First-principles data

According to HSE, ordered Cs2ZnSn0.5Ge0.5Te4 in P-1 has a computed VBM–CBM gap of 1.2 eV. According to HSE, CuAg2Ge2Si3P6 in I-42m has a computed VBM–CBM gap of 0.8 eV. According to DD-r²SCANH with spin-orbit coupling, chalcopyrite CuInTe2 has a computed VBM–CBM gap of 0.7 eV. Experiment gives CuInTe2 (I-42d) a band gap of 0.95 eV. According to SCAN, Pb6TiO8 in P21/c has a computed VBM–CBM gap of 1.9 eV.